rock-salt NaF (Fm-3m)
functional: r2SCANh
calculated band gap: 8.38 eV
measured: band gap = 11.5 eV

delafossite CuGaO2 (R-3m)
functional: MS2
calculated band gap: 0.86 eV
measured: band gap = 2.55 eV (powder, optical absorption)

BaSO4 (Pnma)
functional: r2SCAN
calculated band gap: 6.95 eV

Cs2SnI6 (Fm-3m)
functional: HSE06, corrected for spin-orbit coupling
calculated band gap: 1.00 eV

TiBr₂ (titanium bromide) (P3̄m1, no. 164)
functional: r2SCANh
calculated band gap: 2.14 eV

yellow-phase SnCsI₃ (Pnma, no. 62)
functional: HSE06
calculated band gap: 2.68 eV

α-ZnLiPO₄
functional: HSEsol
calculated band gap: 6.30 eV

skutterudite IrSb₃, geometry optimized with r2SCAN
functional: r2SCAN0
calculated band gap: 1.38 eV

AgGaTe₂ (silver gallium telluride) (I4̄2d, no. 122)
functional: r2SCAN-L
calculated band gap: 0.59 eV
measured: band gap = 1.32 eV

Ba₃Cr₂O₈ (barium chromium oxide) (R3̄m, no. 166)
functional: r2SCAN
calculated band gap: 0.17 eV

CaI2 (P-3m1), on the r2SCAN+rVV10 structure
functional: G₀W₀@r2SCAN, plus r2SCAN's shift by spin-orbit coupling
calculated band gap: 5.80 eV
measured: band gap = 6.0 eV

cotunnite (PbCl₂)
functional: r2SCANh
calculated band gap: 4.91 eV
measured: band gap = 4.86 eV (orthorhombic, 5 K, from n=1 and n=2 excitons, assumed hydrogenic, exciton series)

omeiite (OsAs2) (Pnnm)
functional: HSE06+D3
calculated band gap: 1.32 eV
measured: optical gap = 0.9 eV (at 300 K, by optical reflection, on a polycrystal)

spinel In₂HgS₄, geometry optimized with r2SCAN
functional: an optimally tuned hybrid with spin-orbit coupling
calculated band gap: 1.54 eV
measured: band gap = 2.0 eV (spinel, 300 K, direct, optical)

perovskite BaZrS3 (Pnma)
functional: HSE06
calculated band gap: 1.79 eV
measured: band gap = 1.78 eV (powder, diffuse reflectance)

Mn₃Ta₂O₈ (manganese tantalum oxide) (I4₁/a, no. 88), geometry: r2SCAN+U
functional: r2SCAN+DMFT at 600 K, paramagnetic
calculated band gap: 3.20 eV

BaV₆O₁₁ (barium vanadium oxide) (P6₃/mmc, no. 194)
functional: AM05
calculated band gap: 0.00 eV

ZrCl₃ (zirconium chloride) (P6₃/mcm, no. 193)
functional: HSE06+D3
calculated band gap: 1.12 eV

ZnMn₂O₄ (zinc manganese oxide) (I4₁/amd, no. 141)
functional: HSE06+D3
calculated band gap: 3.05 eV
measured: band gap = 1.7 eV (spinel, p-type)

NiO (Fm-3m), on the r2SCAN+U structure
functional: PBEsol-1/2
calculated band gap: 1.03 eV
measured: band gap = 3.6 eV (direct)

α-CuN₃
functional: vdW-DF2
calculated band gap: 1.79 eV
measured: band gap = 4.17 eV

Li(H2SeO3)(HSeO3) (Pc), on the r2SCAN structure
functional: LC-ωPBE
calculated band gap: 11.46 eV
measured: optical gap = 4.9 eV (single crystal, 298 K, approximate value, optical absorption edge)

KSb (potassium antimonide) (P2₁/c, no. 14)
functional: AM05
calculated band gap: 0.70 eV
measured: band gap = 0.9 eV

RbBiGeS4 (P21/c)
functional: rev-vdW-DF2
calculated band gap: 1.75 eV
measured: RbBiGeS4 (monoclinic): band gap = 2.23 eV